Simulation summary

vdW-DF3-opt2 gives tetragonal CsCuC2 (space group P4/mmm) an atomic volume of 27.3 Å^3/atom.

HSE06 hybrid DFT predicts that monoclinic ordered Sn0.375Si0.125Ge0.5 (space group Cm) has an atomic volume of 27.0 Å^3/atom.

HISS+SOC predicts that monoclinic SrCu2Al (space group C2/m) has an atomic volume of 21.6 Å^3/atom.

r²SCAN+SOC gives orthorhombic Hf2AlSi2 (space group Immm) ((010) in-plane biaxial strain of -0.8%) an atomic volume of 16.4 Å^3/atom.

DFT (PBEsol) predicts that trigonal ordered MgSe0.5Te0.5 (space group P3m1) has an atomic volume of 29.6 Å^3/atom.

r²SCAN+rVV10 gives rhombohedral SnTe (tin telluride) (space group R-3m) ((0001) in-plane biaxial strain of +1.5%) an atomic volume of 33.9 Å^3/atom. In experiments on unstrained SnTe (Fm-3m), the volume is 31.11 Å³/atom (diffraction).

DFT (PBEsol) predicts that orthorhombic TiMo2TaSi4 (space group Pmm2) (uniaxially strained by -3% along [010]) has an atomic volume of 14.6 Å^3/atom.

DFT (PBEsol) predicts that cubic Ba2ZnSeO6 (space group Fm-3m) ((001) in-plane biaxial strain of +1.2%) has an atomic volume of 12.6 Å^3/atom.

HISS predicts that cubic KGaH4 (potassium gallium hydride) (space group F-43m) has an atomic volume of 16.4 Å^3/atom. In experiments on KGaH4 (Pnma), the volume is 15.26 Å³/atom (diffraction).

DFT (PBEsol) predicts that hexagonal ordered ScTe0.5Se0.5 (space group P-6m2) has an atomic volume of 22.1 Å^3/atom.

r²SCAN+SOC predicts that orthorhombic NbGa (space group Cmcm) has an atomic volume of 16.5 Å^3/atom.

r2SCAN meta-GGA gives LaSbS2F2 (space group Pmn21) (+0.75% biaxial strain in the (001) plane) an atomic volume of 20.0 Å^3/atom.

MACE-MPA-0 (machine-learned potential) predicts that rhombohedral ordered In0.6Al0.4As (space group R3m) (uniaxially strained by +1.5% along [0001]) has an atomic volume of 27.2 Å^3/atom.

PET-OMat-S (machine-learned potential) gives orthorhombic HgZn3S2Se2 (space group Pmm2) an atomic volume of 23.5 Å^3/atom.

TM predicts that VMoP2 (space group Imm2) has an atomic volume of 13.6 Å^3/atom.

DFT-LDA gives tetragonal CaCu2SiS4 (space group I-42m) (uniaxially strained by +1.6% along [100]) an atomic volume of 18.7 Å^3/atom.

r²SCAN+rVV10 predicts that TaF4 (space group Fmmm) has an atomic volume of 12.8 Å^3/atom.

DFT (PBEsol) gives trigonal Mg3Pd4Zn2 (space group P-3m1) an atomic volume of 15.0 Å^3/atom.

PET-OMAD-S (machine-learned potential) gives orthorhombic RuGa2 (space group Fddd) ((100) in-plane biaxial strain of -2%) an atomic volume of 13.5 Å^3/atom.

r2SCAN meta-GGA predicts that orthorhombic ZnSe (zinc selenide) (space group Cmc21) has an atomic volume of 22.8 Å^3/atom. As measured, ZnSe (F-43m) has a volume of 22.55 Å³/atom (diffraction).

DFT-LDA gives La2Ge2Se (space group R-3m) (at 6 GPa) an atomic volume of 22.9 Å^3/atom.

PET-OMat-S (machine-learned potential) gives rhombohedral CoNi2Ag (space group R-3m) an atomic volume of 12.6 Å^3/atom.

GAM predicts that MoIr5 (space group Cmmm) has an atomic volume of 14.5 Å^3/atom.

PET-OMat-S (machine-learned potential) gives NaMoCl6 (space group R-3) (+2% uniaxial strain along [0001]) an atomic volume of 27.7 Å^3/atom.